First-principles data

HfGeO4 (space group P21212) | GGA-PBEsol | bulk modulus 207 GPa; vs lab value: HfGeO4 (I41/a): bulk modulus 242 GPa (high-pressure angle-dispersive powder X-ray diffraction)
ordered Cd₀.₂₅Zn₀.₇₅Se₀.₇₅Te₀.₂₅ (space group No. 8), +3% uniaxial strain along [001] | LDA | energy relative to the unstrained cell 4.325 meV/atom | uniaxial stress, positive in tension 1.907 GPa
BaPbHf₂O₆ (space group No. 44) | PET-OMAD-S (machine-learned potential) | bulk modulus 141 GPa
NiCuSb2 (space group P-3m1), +2% biaxial strain in the (11-20) plane | SCAN+rVV10 | volume 18 Å³/atom; vs lab value: unstrained NiCuSb2 (P-3m1): volume 18.26 Å³/atom (diffraction)
Cd₄Co (space group No. 87), +2.25% biaxial strain in the (001) plane | GGA-PBEsol | lattice constant a 7.922 Å | lattice constant c 2.953 Å | density 9.114 g/cm³ | mean distance to the nearest neighbour 2.647 Å | shortest distance from Cd to its first shell of neighbours 2.647 Å | longest distance from Cd to its first shell of neighbours 2.647 Å
BiSbIn₂O₆ (space group No. 31) | r²SCAN | mean electron effective mass 0.67 m_e
Pd2Sn3 (space group P-3m1) | GGA-PBEsol | bulk modulus 95 GPa
Ba2CoZnO2Se2 (space group P3m1) | HSE (remark: not the ground state) | formation energy -1.9 eV/atom
Pd3Sn4 (space group C2/m) | HSE | formation energy -0.6 eV/atom
ordered Sr₀.₂₅Ca₀.₇₅S (space group No. 123) | BEEF-vdW (remark: doubtful) | mean electron effective mass 0.46 m_e
W₂C₃ (space group No. 194), on the lattice of W2N3 | rVV10 | mean distance to the nearest neighbour 2.069 Å | mean distance from the C site to its first shell of neighbours 2.138 Å
Li₃VSe₂Te₂ (space group No. 35), on the lattice of Li3NbSe2Te2 | HISS | lowest optical phonon at the zone centre (negative if imaginary) 39.05 cm⁻¹
CdO (space group Fm-3m) | rVV10 | volume 14 Å³/atom; vs lab value: volume 12.95 Å³/atom (diffraction)
BiSb3STe5 (space group Pm) | rVV10 (remark: doubtful: differences from other cells or methods may come from unequal k-meshes, smearings or other settings) | lowest optical phonon at the zone centre (negative if imaginary) 32.43 cm⁻¹
MgCN2 (space group R-3m), +2% uniaxial strain along [0001] | GGA-PBEsol | volume 11 Å³/atom
ordered Ga₀.₅Al₀.₅As₀.₇₅Sb₀.₂₅ (space group No. 42) | WC | volume 25 Å³/atom
MoV3C4 (space group Pmm2) | PET-OMat-S (machine-learned potential) (remark: without LO-TO splitting) | highest zone-center phonon frequency 667 cm-1
Pt2Mo-type MoNi2 (space group Immm) | PET-OMAD-S (machine-learned potential) | lowest optical phonon at the zone centre (negative if imaginary) 164.6 cm⁻¹
Ba₂V₃O₉ (space group No. 4), +1% biaxial strain in the (001) plane | SevenNet-0 (machine-learned potential) (remark: without LO-TO splitting) | highest zone-center phonon frequency 867 cm-1
RaN₂ (space group No. 15) | HSEsol | volume 19 Å³/atom
ordered Sn₀.₅Si₀.₅O₂ (space group No. 65), +1% biaxial strain in the (010) plane | GGA-PBEsol | volume 10 Å³/atom
LaNi₂As₂ (space group No. 139), -0.75% biaxial strain in the (001) plane | r2SCAN-L | computed band gap 0.0 eV
Sc₂SnSe (space group No. 166) | LDA (VWN) | computed band gap 0.0 eV
NaLuPo2 (space group R-3m), +1.6% uniaxial strain along [11-20] | r²SCAN | energy relative to the unstrained cell 1.411 meV/atom | uniaxial stress, positive in tension 0.851 GPa